Calculated properties

LDA predicts that the (11-20) surface of CrNaSSe [R3m] (thickness t = 5.5 Å) has a maximum local spin moment of 3.115 μB.

PBEsol predicts that a neutral P vacancy in AlPO4 [I-4] (under -1% of biaxial strain in the (001) plane, 48-atom cell) (remark: doubtful) has a maximum local spin moment of 1.031 μB.

PBEsol predicts that TiZrNiCoO6 [R3] has a maximum local spin moment of 2.498 μB and a CoNiTi2O6–CoNiZr2O6 mixing energy (R3 endmembers as reference) of -1.727 meV atom⁻¹.

PBEsol predicts that MnO [R-3m] has a maximum local spin moment of 3.976 μB. In experiments on it, the ordered moment is 4.45 μB (AF rB1 (rhombohedrally distorted B1), for Mn).

vdW-DF-cx predicts that CdCl2-type cobalt(II) chloride has a maximum local spin moment of 2.459 μB. In experiments on it, the ordered moment is 3.1 μB (rhombohedral, for Co, neutron diffraction).

LDA predicts that GeCrTe3 [R-3] has a maximum local spin moment of 3.429 μB. Measurements on it find an ordered moment of 3 μB (layered van der Waals crystal, ferromagnetic, single crystal, for Cr, 10 K, magnetization).

HSE06 predicts that the (11-20) surface of Tl2VCS [P-6m2] (6.9 Å film) has a maximum local spin moment of 1.181 μB.

r2SCAN predicts that a neutral Sc vacancy (site 2 of 2) in LaSc3N4 [Cmmm] (32-atom cell) has a maximum local spin moment of 0.326 μB.

mBJ gives Al at the Si position in willemite-II silicon nitride [I-43d] (16.7% Al doping) a maximum local spin moment of 0.132 μB.

PBE0 gives FePS3 [C2/m] a maximum local spin moment of 3.499 μB. Measurements on it find an ordered moment of 4.52 μB (monoclinic layered, single crystal, for Fe, 2 K, single-crystal neutron diffraction).

PBE predicts that the (100) surface of MgNiF4 [Cmmm] (6.6 Å film) has a maximum local spin moment of 1.628 μB.

PBE predicts that Al12Ga4SiN15 [R3m] has a maximum local spin moment of 0.172 μB.

optB88-vdW gives rhombohedral vanadium(III) oxide a maximum local spin moment of 1.029 μB. Experimentally, it has an ordered moment of 1.2 μB (for V).

PBEsol gives Nb at the Hf position (site 2 of 2) in ZrHf3O8 [Amm2] (on 1 of 6 sublattice sites) (remark: doubtful) a maximum local spin moment of 0.725 μB.

r2SCAN gives zincochromite (zinc chromite) (remark: not the ground state) a maximum local spin moment of 2.887 μB.

PBE predicts that manganese(II) selenide [R-3m] has a maximum local spin moment of 4.058 μB.

r2SCAN predicts that Ni2Cu2N [P4/mmm] has a maximum local spin moment of 0.525 μB.

TPSS predicts that a two-dimensional crystal of Bi2MnTe4 [R-3m] (1 ML) has a maximum local spin moment of 4.188 μB.

LDA gives C at the N position (site 2 of 4) in Si2GeN4 [P2_1/m] (on 1 of 16 sublattice sites) a maximum local spin moment of 0.508 μB.

rSCAN gives VLi6Cl8 Suzuki phase a maximum local spin moment of 2.643 μB.

HSE06 gives copper manganese tin sulfide [Fmm2] a maximum local spin moment of 4.253 μB. Experimentally, Cu2MnSnS4 (I-42m) has an ordered moment of 4.28 μB (for Mn, at 2 K, by neutron diffraction, on a single crystal).

r2SCAN predicts that Pb at the In position (4-fold site) in GaInS3 [P1] (on 1 of 6 sublattice sites) has a maximum local spin moment of 0.236 μB.

r2SCAN+rVV10 gives a film, in (001) orientation, of chromium dioxide (thickness t ≈ 7 Å) a maximum local spin moment of 2.771 μB.

HSEsol gives AlCrMnVO6 [R3] a maximum local spin moment of 3.951 μB.